{"formula": "RbLiBr2", "sg": "Immm", "case": "(100) surface, 4.3 Å film", "xc": "PBEsol+D3", "E_vac − E_CBM [eV]": 1.76}
{"formula": "WMoO6", "sg": "#6", "case": "two-dimensional crystal, 1L", "xc": "HSE06@PBE", "remark": "doubtful", "E_vac − E_CBM [eV]": 7.05}
{"formula": "SrGeF", "case": "(11-20) film, about 8 Å thick (on the ordered crystal's own axes), with Pb for the outermost Ge", "xc": "r²SCAN", "E_vac − E_CBM [eV]": 3.10}
{"formula": "Hf2Pt2S3Se5", "sg": "#8", "case": "two-dimensional crystal, 2-layer-thick film", "xc": "rVV10", "remark": "doubtful", "E_vac − E_CBM [eV]": 5.14}
{"formula": "CsHSe", "case": "(100) film, about 10 Å thick (on the ordered crystal's own axes)", "xc": "r²SCAN", "E_vac − E_CBM [eV]": 1.09}
{"formula": "Ba2HgAsSb", "sg": "P21/m", "case": "(010) surface, 14.1 Å film", "xc": "optB88-vdW", "E_vac − E_CBM [eV]": 3.20}
{"formula": "Rb2AgBiCl6(100)", "sg": "#87", "case": "3.7 Å slab", "xc": "PBEsol", "E_vac − E_CBM [eV]": 5.27}
{"formula": "TlF", "case": "(010)-oriented film, ≈9 Å thick, Tl → In substitution at the outermost Tl sites", "xc": "HSEsol", "E_vac − E_CBM [eV]": 3.05}
{"formula": "BeZn2Te3", "case": "(100)-oriented film, approximately 8 Å thick, {110} in cubic notation, with oxygen replacing the outermost tellurium", "xc": "PBEsol+D3", "E_vac − E_CBM [eV]": 5.08}
{"formula": "NaHgF3", "sg": "R3c", "case": "(11-20) surface, 11.7 Å film", "xc": "LDA", "E_vac − E_CBM [eV]": 5.51}
{"formula": "CdGaSbSe(11-20)", "sg": "#160", "case": "10.8 Å slab", "xc": "r²SCAN", "E_vac − E_CBM [eV]": 3.85}
{"formula": "ZnO(11-20)", "sg": "#160", "case": "4.8 Å slab", "observed": "ZnO (P63mc): electron affinity = 4.38 eV ((11-20) face)", "xc": "PBEsol", "E_vac − E_CBM [eV]": 4.39}
{"formula": "HgPF6Br", "sg": "#1", "case": "two-dimensional crystal, 2-layer-thick film", "xc": "vdW-DF3-opt2", "remark": "doubtful", "E_vac − E_CBM [eV]": 10.18}
{"formula": "CsSbF4(100)", "sg": "#5", "case": "11.3 Å slab", "xc": "LDA", "E_vac − E_CBM [eV]": 2.82}
{"formula": "RbNaO(100)", "sg": "#129", "case": "4.0 Å slab", "xc": "SCAN", "E_vac − E_CBM [eV]": 0.96}
{"formula": "YRuO3", "sg": "Pnma", "case": "(100) surface, 5.8 Å film", "xc": "r²SCAN", "E_vac − E_CBM [eV]": 4.12}